DFT results

Compound  Symmetry  Case  Method  Result  experiment
Ba3 Ge1 S4  Pm3̄m  -  RPBE  lowest optical phonon at the zone centre (negative if imaginary) -211.4 cm⁻¹  -
zircon-type LuPO4  I41/amd  -  DFT (PBE)  lowest optical phonon at the zone centre (negative if imaginary) 122.7 cm⁻¹  -
Hf2 N7 Ti5  C2/m  C2/m order with 52% unlike pairs  GFN1-xTB (tight binding)  lowest optical phonon at the zone centre (negative if imaginary) 97.09 cm⁻¹  -
Hf2 O6 Pb1 Sr1  Amm2  -  DFT (LDA)  lowest optical phonon at the zone centre (negative if imaginary) -37.34 cm⁻¹  -
C2 Hf5 N3  C2/m  -  MACE-MPA-0 (machine-learned potential)  lowest optical phonon at the zone centre (negative if imaginary) 107.3 cm⁻¹  -
ordered Si₀.₅Sn₀.₅  Pmma  -3.6% biaxial strain in the (100) plane, other dimensions held  GFN1-xTB (tight binding)  lowest optical phonon at the zone centre (negative if imaginary) -79.76 cm⁻¹  -
beta-Si3N4  P63/m  +2.4% biaxial strain in the (0001) plane  DFT (PBEsol)  lowest optical phonon at the zone centre (negative if imaginary) 187.1 cm⁻¹; mean electronic relative permittivity 4.388  unstrained Si3N4 (P63/m): electronic permittivity 4
As1 Ca1 Li1  P6̄2m  -  DFT (PBE)  lowest optical phonon at the zone centre (negative if imaginary) 116.5 cm⁻¹  -
3R-MoSe₂  -  +1.5% biaxial strain in the (0001) plane, other dimensions held  PBE+D3(BJ)  lowest optical phonon at the zone centre (negative if imaginary) 165.9 cm⁻¹  -
Ba1 O6 Sn1 Zr2  Pmm2  -  MACE-MPA-0 (machine-learned potential)  lowest optical phonon at the zone centre (negative if imaginary) 24.86 cm⁻¹  -
Ga1 P1  R3̄m  +2% biaxial strain in the (11-20) plane  r²SCAN+D4  lowest optical phonon at the zone centre (negative if imaginary) 79.55 cm⁻¹; mean electronic relative permittivity 11.19; long-wavelength refractive index (mean over directions) 3.345  unstrained Ga1 P1 (F-43m): refractive index 3.31 (typical value); unstrained Ga1 P1 (cubic, F-43m): electronic permittivity 9.11
As1 Ga1 In1 N1  R3m  -  PET-OMat-S (machine-learned potential)  lowest optical phonon at the zone centre (negative if imaginary) 68.21 cm⁻¹  -
Ge2Zn2SeTe3  P4/mmm  -  PET-OMat-S (machine-learned potential)  lowest optical phonon at the zone centre (negative if imaginary) -100.8 cm⁻¹  -
ordered Sn₀.₅Ge₀.₂₅Si₀.₂₅  P4̄m2  -  DFT (PBEsol)  lowest optical phonon at the zone centre (negative if imaginary) 57.98 cm⁻¹  -
La2PbGeO6  P4/mmm  -  DFT (PBEsol)  lowest optical phonon at the zone centre (negative if imaginary) -233.0 cm⁻¹  -
As1 B1 Ga1 Sb1  R3m  -  DFT (PBE)  lowest optical phonon at the zone centre (negative if imaginary) 71.93 cm⁻¹  -
Co7 Fe8 Ni1  P4/mmm  -  MACE-MPA-0 (machine-learned potential)  lowest optical phonon at the zone centre (negative if imaginary) 59.05 cm⁻¹  -
Co2 Ni1 Si6  P3̄m1  -3.6% biaxial strain in the (0001) plane, other dimensions held  DFT (PBEsol)  lowest optical phonon at the zone centre (negative if imaginary) 121.9 cm⁻¹  -
KSbO2  R-3m  -  MACE-MPA-0 (machine-learned potential)  lowest optical phonon at the zone centre (negative if imaginary) -173.5 cm⁻¹  -
Cs2O6IBr  Cm  -3% biaxial strain in the (001) plane  DFT (PBEsol)  lowest optical phonon at the zone centre (negative if imaginary) 52.90 cm⁻¹; mean electronic relative permittivity 3.499; long-wavelength refractive index (mean over directions) 1.870  -
K1 O3 Ta1  Pm3̄m  -2% biaxial strain in the (001) plane  DFT (r2SCAN)  lowest optical phonon at the zone centre (negative if imaginary) -140.2 cm⁻¹  -
Ga1 In5 P6  Pm  -  PET-OMat-S (machine-learned potential)  lowest optical phonon at the zone centre (negative if imaginary) 48.33 cm⁻¹  -
Mo1 Sn2  P6₂22  -  DFT (r2SCAN)  lowest optical phonon at the zone centre (negative if imaginary) 87.04 cm⁻¹  -
Pt1 Rh1  R3̄m  +1.2% shear strain between [1-100] and [11-20]  DFT (PBEsol)  lowest optical phonon at the zone centre (negative if imaginary) 124.3 cm⁻¹  -
SnSi7C8  R3m  -  PET-OMAD-S (machine-learned potential)  lowest optical phonon at the zone centre (negative if imaginary) 72.75 cm⁻¹  -
Cl1 Ge1 Sb1  P3m1  -  DFT (PBEsol)  lowest optical phonon at the zone centre (negative if imaginary) 17.59 cm⁻¹  -
ordered Ga₀.₅Al₀.₅Sb  P4̄m2  -  SevenNet-0+D3(BJ) (machine-learned potential)  lowest optical phonon at the zone centre (negative if imaginary) 68.46 cm⁻¹  -
Li2 Mn1 N2  P3̄m1  -1.5% uniaxial strain along [1-100]  DFT (r2SCAN)  lowest optical phonon at the zone centre (negative if imaginary) 325.0 cm⁻¹  -
Nb1 S2  P3̄m1  +2% biaxial strain in the (0001) plane  optB88-vdW  lowest optical phonon at the zone centre (negative if imaginary) 172.8 cm⁻¹  -
Rb2Sn2O3  R-3m  on the lattice of K2Sn2O3  DFT (r2SCAN)  lowest optical phonon at the zone centre (negative if imaginary) 67.53 cm⁻¹  -
cubic ZrN  -  +3% uniaxial strain along [111]  PET-OMat-S (machine-learned potential)  lowest optical phonon at the zone centre (negative if imaginary) 449.7 cm⁻¹  -
Cd1 Hg2 S3  Imm2  -  RPBE  lowest optical phonon at the zone centre (negative if imaginary) 30.14 cm⁻¹  -